Calculated properties

Formula  Space group  Case  Method  Remark  Result  experiment
orthorhombic NdBiTeO<sub>6</sub>  No. 19  temperature: 300  DFT-r2SCAN  -  phonon thermal conductivity along the c axis at room temperature from r2SCAN Boltzmann transport calculations 1.89 W/mK  -
hexagonal PrCd<sub>3</sub>P<sub>3</sub>  No. 194  temperature: 600  self-consistent phonons (a learned potential corrected by r2SCAN, on DFT's structure as the potential relaxed it when warm)  -  minimum static SCPH frequency in the supercell at 600 K with a machine-learned potential corrected to r2SCAN 17 cm⁻¹; static frequency of the softest cell-doubling mode at 600 K (SCPH, r2SCAN-corrected potential) 35 cm⁻¹; lowest static optical phonon frequency at Γ (SCPH, r²SCAN-corrected potential, 600 K) 17 cm⁻¹; anharmonicity score σ^A at 600 K from SCPH using an r2SCAN-corrected MLIP 0.36; SCPH volume V at T = 600 K with an interatomic potential corrected to the r2SCAN level 24.60 Å^3/atom; vibrational free energy at 600 K from SCPH with an r2SCAN-corrected potential -179.2 meV per atom  -
LuHfN2  P4/mmm  element: Hf  r2SCAN, harmonic  -  RMS displacement of Hf along one axis at 298 K (r2SCAN) 0.053 Å  -
monoclinic indium tantalate  -  -  DFT-HSE06  without LO-TO splitting  highest Γ-point phonon frequency 831 cm⁻¹  highest zone-centre phonon 829 cm⁻¹ (powder, Raman scattering)
Ba5Hg3  P63/mcm  -  DFT-r2SCAN  -  ΔE<sub>f</sub> -0.42 eV atom⁻¹  -
Y3Al5Si  P-62m  -  DFT-PBEsol  -  ΔE<sub>f</sub> -0.54 eV atom⁻¹  -
rhombohedral SrTi<sub>3</sub>N<sub>4</sub>  No. 166  -  DFT-r2SCAN  -  555 nm reflectivity contrast between light polarizations 4 points  -
triclinic Fe<sub>2</sub>TaO<sub>5</sub>  No. 2  -  r2SCAN+U  -  modulus of rigidity (G) 67 GPa; elastic modulus (E) 177 GPa  -
orthorhombic GaTaO<sub>4</sub> (gallium tantalate)  No. 30  -  DFT-r2SCAN  -  ΔE<sub>f</sub> -2.66 eV atom⁻¹  -
TiP2O7  Pc  (111) surface  r2SCAN+rVV10  may be polar  surface energy σ 0.98 J/m2  -
monoclinic Pa<sub>2</sub>Fe<sub>3</sub>Co  No. 8  -  DFT-r2SCAN  the magnetic order is undecided  largest local moment 2.62 Bohr magnetons; magnetization 0.00 T; unsigned degree of spin polarisation at E<sub>F</sub> 0.00 %; energy by which FM order is favored over the best competing order -4 meV per magnetic atom  -
orthorhombic ordered SnSe<sub>0.2</sub>S<sub>0.8</sub>  No. 40  -  DFT-r2SCAN  -  incompressibility 19 GPa  -